crystal, symmetry, lab value, theory, result
Li4TeO5, P-1, -, r2SCAN meta-GGA, shear modulus G 60 GPa; Young's modulus E 144 GPa
K2CuSbSe4, C222, -, r²SCAN+rVV10, volume per atom 26.8 Å^3/atom
K2Li4UO6, P-3m1, -, r2SCAN meta-GGA, calculated density 4.14 g/cm^3; energy above the convex hull of competing phases 155 meV/atom; cohesive energy E_c 4.66 eV atom⁻¹
MgZr5V4F30, R-3, -, r²SCAN+U, shear modulus G 19.5 GPa; Young's modulus E 31 GPa
Re11Pd2Al7, P4/mmm, -, DFT (PBE), calculated density 14.01 g/cm^3; energy above the convex hull of competing phases 41 meV/atom; cohesive energy E_c 6.21 eV atom⁻¹; total DOS at the Fermi energy 0.48 per eV per atom
rock-salt BaO, Fm-3m, band gap = 3.95 eV, HSEsol, theoretical bandgap 3.08 eV
CsMnNbSe4, I-4, -, r2SCAN meta-GGA, maximum atomic magnetic moment μ_max 4.18 μ_B; J_s 0.00 T; energy of the lowest non-ferromagnetic order relative to the ferromagnetic state -4 meV per magnetic atom
copper(II) chloride (CuCl2), C2/c, -, r²SCAN+rVV10, transport spin polarization for the optimal current direction 0.0 %; largest altermagnetic splitting between spin-up and spin-down bands 0.00 eV; average altermagnetic spin splitting 0.000 eV; energy of the lowest non-altermagnetic order relative to the lowest altermagnetic order -18.3 meV per magnetic atom
FrLuSiS4, P212121, -, HSEsol, theoretical smallest direct gap 3.99 eV; calculated density 5.01 g/cm^3; energy above the convex hull of competing phases -63 meV/atom
CeTcAl2, Cmcm, -, DFT (PBE), volume per atom 19.3 Å^3/atom
Cs2Cr2Cl5F, Cc, -, r²SCAN+U+rVV10, largest altermagnetic splitting between spin-up and spin-down bands 0.20 eV; average altermagnetic spin splitting 0.044 eV; energy of the lowest non-altermagnetic order relative to the lowest altermagnetic order 7.5 meV per magnetic atom
CsMo2O3(PO4)2, P21/c, -, r²SCAN+U, theoretical smallest direct gap 2.12 eV